Calculations on LiLaC<sub>2</sub>O<sub>6</sub> [#15] with DFT (r2SCAN) yield a unit cell dimension a of 10.18 Å, a length of lattice vector b of 7.872 Å and a c lattice constant of 6.885 Å. With DFT (r2SCAN), we obtain for Pd at the Cu position (site 1 of 3) in Co<sub>6</sub>NiCu<sub>3</sub> [#156] (doped with 11.1% palladium) a unit cell dimension a of 2.488 Å, a c lattice constant of 20.70 Å, an average distance from the dopant site to its 12 nearest neighbors of 2.547 Å and a relative change in volume per atom of 1.409 %. Calculations on GaBN<sub>2</sub> [#156] with DFT-PBEsol yield a unit cell dimension a of 2.873 Å, a c lattice constant of 4.784 Å, a mass density of 5.269 g/cc, an avg. NN distance r<sub>NN</sub> of 1.651 Å and a mean separation ⟨d⟩ between gallium and its 4 closest neighbors of 1.873 Å. With hybrid DFT (HSE06), we obtain for a sulfur-for-oxygen substitution (site 4 of 4) in Dion–Jacobson layered perovskite CsBiNb₂O₇ (doped with 3.57% sulfur) a unit cell dimension a of 11.56 Å, a length of lattice vector b of 5.520 Å, a c lattice constant of 5.615 Å, an average distance from the dopant site to its 2 nearest neighbors of 2.379 Å and a relative change in volume per atom of 3.671 %. With DFT (r2SCAN), we obtain for Ta substituting for Ti in TiCu2 [Fd-3m] (1 in 8) a unit cell dimension a of 6.867 Å, an average distance from the dopant site to its 16 nearest neighbors of 2.870 Å and a relative change in volume per atom of 0.026 %. With DFT (r2SCAN), we obtain for vanadium at the Ge position in Hf<sub>2</sub>Ge [#140] (1 out of 8) a unit cell dimension a of 6.583 Å, a c lattice constant of 5.337 Å, an average distance from the dopant site to its 10 nearest neighbors of 2.775 Å and a relative change in volume per atom of 0.430 %. Calculations on Ag<sub>3</sub>Cu [#123] with DFT (r2SCAN) yield a unit cell dimension a of 2.852 Å and a c lattice constant of 15.61 Å. Calculations on InAlBSb<sub>3</sub> [#44] with DFT (r2SCAN) yield a unit cell dimension a of 4.181 Å, a length of lattice vector b of 4.200 Å, a c lattice constant of 18.57 Å, a mass density of 5.274 g/cc, an avg. NN distance r<sub>NN</sub> of 2.550 Å and a mean separation ⟨d⟩ between indium and its 4 closest neighbors of 2.771 Å. In experiments on unstrained MnO (NaCl type, rhombohedrally distorted, R-3m), a = 4.45 Å. With DFT-PBEsol, we obtain for MnO [#166] (with -3.6% equibiaxial strain applied parallel to (0001)) a unit cell dimension a of 3.033 Å and a c lattice constant of 7.601 Å. With DFT-PBEsol, we obtain for Sc substituting for Zr in Ba2ZrTiO6 [Fm-3m] (1 in 4) a unit cell dimension a of 8.138 Å, an average distance from the dopant site to its 6 nearest neighbors of 2.112 Å and a relative change in volume per atom of -0.158 %. Calculations on Ti<sub>2</sub>FePt [#123] with DFT (r2SCAN) yield a unit cell dimension a of 2.868 Å and a c lattice constant of 6.844 Å. With DFT (r2SCAN), we obtain for Y<sub>3</sub>RuAl<sub>3</sub>Sn<sub>2</sub> [#189] a unit cell dimension a of 7.231 Å, a c lattice constant of 4.363 Å, a mass density of 5.766 g/cc, an avg. NN distance r<sub>NN</sub> of 2.800 Å and a shortest interatomic distance of 2.682 Å. With DFT (r2SCAN), we obtain for BaYF<sub>5</sub> [#123] a unit cell dimension a of 3.858 Å and a c lattice constant of 6.614 Å. As measured, Na3Ca3InP4 (P63mc) has a = 9.358, c = 7.148 Å (200 K, diffraction). Calculations on Na<sub>3</sub>Ca<sub>3</sub>InP<sub>4</sub> [#186] with DFT (r2SCAN) yield a unit cell dimension a of 9.355 Å and a c lattice constant of 7.104 Å. Calculations on RuSn<sub>8</sub> [#189] with DFT (r2SCAN) yield a unit cell dimension a of 7.946 Å, a c lattice constant of 4.205 Å, a mass density of 7.588 g/cc, an avg. NN distance r<sub>NN</sub> of 2.871 Å and an average distance from Sn to the nearest atom of 2.880 Å. Calculations on Pb at the Ga position in Nb<sub>3</sub>GaC<sub>2</sub> [#194] (1 out of 8) with DFT (r2SCAN) yield a unit cell dimension a of 3.124 Å, a c lattice constant of 19.14 Å, an average distance from the dopant site to its 12 nearest neighbors of 3.023 Å and a relative change in volume per atom of 1.105 %. Experiment gives Co3CdN (Pm-3m) a = 3.842 Å (powder XRD). Calculations on Co<sub>3</sub>CdN [#221] with DFT-PBEsol yield a unit cell dimension a of 3.784 Å. Calculations on Se at the O position (site 3 of 4) in La<sub>3</sub>AlO<sub>6</sub> [#36] (1 out of 24) with hybrid DFT (HSE06) yield a unit cell dimension a of 9.477 Å, a length of lattice vector b of 11.92 Å, a c lattice constant of 5.675 Å, a mean distance between the dopant and the closest atom of 2.330 Å and a relative change in volume per atom of 3.582 %. Calculations on a (100) film of Hf2In5 (about 10 Å thick) with DFT-PBEsol yield a unit cell dimension a of 3.034 Å, a length of lattice vector b of 10.22 Å, an avg. NN distance r<sub>NN</sub> of 2.947 Å and a distance between the outermost atomic planes of 9.276 Å. Calculations on Sn<sub>5</sub>Ge<sub>5</sub>Si<sub>2</sub> [#8] with DFT (r2SCAN) yield a unit cell dimension a of 18.46 Å, a length of lattice vector b of 4.236 Å and a c lattice constant of 8.542 Å. With DFT (r2SCAN), we obtain for Ga<sub>8</sub>As<sub>5</sub>Sb<sub>3</sub> [#81] a unit cell dimension a of 5.845 Å and a c lattice constant of 11.66 Å. Calculations on Sc at the Nb position in Y<sub>2</sub>NbIr<sub>3</sub> [#194] (1 out of 6) with DFT (r2SCAN) yield a unit cell dimension a of 5.623 Å, a c lattice constant of 8.238 Å, an average distance from the dopant site to its 6 nearest neighbors of 2.714 Å and a relative change in volume per atom of 0.316 %. With hybrid DFT (HSE06), we obtain for P at the O position in CaOF [#12] (1 out of 8) a unit cell dimension a of 6.770 Å, a length of lattice vector b of 3.927 Å, a c lattice constant of 6.424 Å, a mean distance between the dopant and the closest atom of 1.612 Å and a relative change in volume per atom of 7.064 %. Calculations on Pt at the Se position (site 2 of 2) in 2H ε-GaSe (doped with 6.25% platinum) with rVV10 yield a unit cell dimension a of 3.842 Å, a c lattice constant of 15.68 Å, an average distance from the dopant site to its 3 nearest neighbors of 2.481 Å and a relative change in volume per atom of -2.278 %.